Computed values

* SrIrCuZn (R3m): PET-MAD-S 1.6 (machine-learned potential) volume per atom 21.1 Å^3/atom
* tetragonal Sr2Se3 (I4_1md, tetragonal), at 3 GPa: r²SCAN volume per atom 26.6 Å^3/atom
* rhombohedral Ta2TiWC3 (R3m, rhombohedral): r²SCAN volume per atom 11.7 Å^3/atom
* Ba2GaNbO6 (Fm-3m), +3% biaxial strain in the (111) plane: CHGNet 0.3.0 (machine-learned potential) volume per atom 14.2 Å^3/atom
* hexagonal MgTi2C (P6_3/mmc, hexagonal): MACE-MPA-0 (machine-learned potential) volume per atom 14.9 Å^3/atom
* tetragonal Ir2PdSi2 (P4/mbm, tetragonal): DFT-LDA volume per atom 13.5 Å^3/atom
* tetragonal SrNi2Si2 (I4/mmm, tetragonal), -3.6% biaxial strain in the (001) plane: MS0 volume per atom 16.2 Å^3/atom
* hexagonal Mg3Sr3As4P2 (P-62m, hexagonal): MACE-MPA-0 (machine-learned potential) volume per atom 25.1 Å^3/atom
* tetragonal Na2MnI5Br (I4mm, tetragonal): HSE volume per atom 41.4 Å^3/atom
* L12 Pd3Sn, -1.5% biaxial strain in the (111) plane: r²SCAN volume per atom 15.7 Å^3/atom [lab value: unstrained Pd3Sn (Pm-3m): volume = 15.61 Å³/atom (diffraction)]
* YIn2Sc3O6 (C2/m): HISS volume per atom 15.5 Å^3/atom
* tetragonal BaSrGa2Al2 (P4mm, tetragonal): BEEF-vdW volume per atom 27.0 Å^3/atom
* tetragonal Ti4Ni4In2BiSb (I-4, tetragonal), -1% biaxial strain in the (001) plane: r²SCAN volume per atom 17.2 Å^3/atom
* tetragonal Ta2W2Mo (I4mm, tetragonal), +3% uniaxial strain along [100]: HSE volume per atom 16.7 Å^3/atom
* rhombohedral ordered Mg0.8Zn0.2Se (R3m, rhombohedral): r²SCAN volume per atom 25.6 Å^3/atom
* rhombohedral RbLaO2 (R-3m, rhombohedral): GGA-PBEsol volume per atom 19.3 Å^3/atom [lab value: volume = 19.82 Å³/atom (diffraction)]
* NaAgAlF6 (C2): SOGGA volume per atom 13.3 Å^3/atom
* α-GeTe (R3m, rhombohedral): r²SCAN volume per atom 28.0 Å^3/atom [lab value: GeTe (Fm-3m): volume = 27.16 Å³/atom (diffraction)]
* VRu3 (P63/mmc): GGA-PBEsol volume per atom 13.2 Å^3/atom
* monoclinic MgH4O2I2 (C2/m, monoclinic): r2SCAN+D3(BJ) volume per atom 19.0 Å^3/atom
* tetragonal Sn4CdTe5 (I4/m, tetragonal): HISS volume per atom 31.1 Å^3/atom
* wurtzite AlN: PBEsol+D3 volume per atom 10.4 Å^3/atom [lab value: volume = 10.43 Å³/atom (diffraction)]
* PtAg5 (P4/mmm): PET-MAD-S 1.6 (machine-learned potential) volume per atom 17.0 Å^3/atom
* tetragonal LiCd2GaS4 (I-42m, tetragonal): r²SCAN volume per atom 22.7 Å^3/atom